formula & symmetry & case & method & remark & calculated energy band gap [eV] & observed \\
\hline
Cu₄Mg₂TiSnS₂Te₆ & Cm & - & B1WC & - & 1.39 & - \\
CoPtNi₂ & I4/mmm & - & HSE06 hybrid DFT & - & 0.00 & - \\
Sn₂SiS₄ & Cm & - & HSE06 hybrid DFT & doubtful: the cells may differ in a second way, such as a distortion that only some of them made, so their differences needn't come from the stated change & 2.47 & Sn2SiS4 (monoclinic, P21/c): band gap = 2.0 eV \\
Mg₂RuH₆(111) surface & Fm3̄m & 7.6 Å thick layer & SCAN & - & 3.56 & - \\
Ca₃IrSn₃ & C2/m & - & r2SCAN meta-GGA & - & 0.00 & - \\
Mg₂HfTi₃O₁₀ & Cm & - & PBEsol+DMFT & - & 4.17 & - \\
SrVCoP2 & I-4m2 & (100) surface, 7.6 Å film & WC & - & 0.00 & - \\
CrZrTaC3 & Imm2 & (010) surface, 4.5 Å film & HSEsol & - & 0.00 & - \\
Fe₆BGe₂ & P6̄2m & - & HSE06 hybrid DFT & - & 0.00 & - \\
CsCl-type LaTl & Pm-3m & (110) surface, 8.3 Å film & GGA-PBEsol & - & 0.00 & - \\
CsRbZn₂P₂(112̄0) surface & P3̄m1 & 6.1 Å thick layer & DFT-LDA & - & 0.85 & - \\
TaSn₄S₅Se₅ & Cm & - & HSE06+D3(BJ) & - & 0.00 & - \\
BaMgY₂O₅(100) surface & Immm & 5.6 Å thick layer & HSE06 hybrid DFT & - & 3.11 & - \\
Ga₃Al₃Sb₂PAs₃ & Cm & - & HSE06 hybrid DFT & - & 1.54 & - \\
Ge₃Si₂(001) surface & I4₁/amd & H-terminated 20.9 Å slab & r2SCAN meta-GGA & - & 0.87 & Si0.4Ge0.6 (alloy, amorphous): optical gap = 1.41 eV (film, hydrogenated alloy) \\
MgZnS₂ & P3m1 & - & HSE12 & - & 4.00 & - \\
HfRuPdGa & I-4m2 & (100) surface, 6.3 Å film & HSEsol & - & 0.00 & - \\
FrPbCO₃F & P6̄m2 & - & HSE06 hybrid DFT & - & 4.62 & - \\
BaSrCa₆Se₈ & Imm2 & - & HSE06 hybrid DFT & - & 2.96 & - \\
Fe₂Ge & - & (10-10) film, thickness ≈ 11 Å, Pt substituted for the outermost Fe & HSE12s & - & 0.00 & - \\
MgZn₃Te₄(112̄0) surface & P3m1 & 10.8 Å thick layer & GAM & - & 1.99 & bulk MgZn3Te4 (alloy, F-43m): band gap = 2.4 eV (UV-vis-NIR transmittance) \\
Sn₆AsTe₃S₂ & C2/m & - & GGA-PBEsol & - & 0.00 & - \\
Zr2PtGe2 & P4/mbm & (100) surface, 13.1 Å film & HSE06 hybrid DFT & - & 0.00 & - \\
B₄AsP₃ & P4̄3m & - & HSE06 hybrid DFT & - & 1.90 & - \\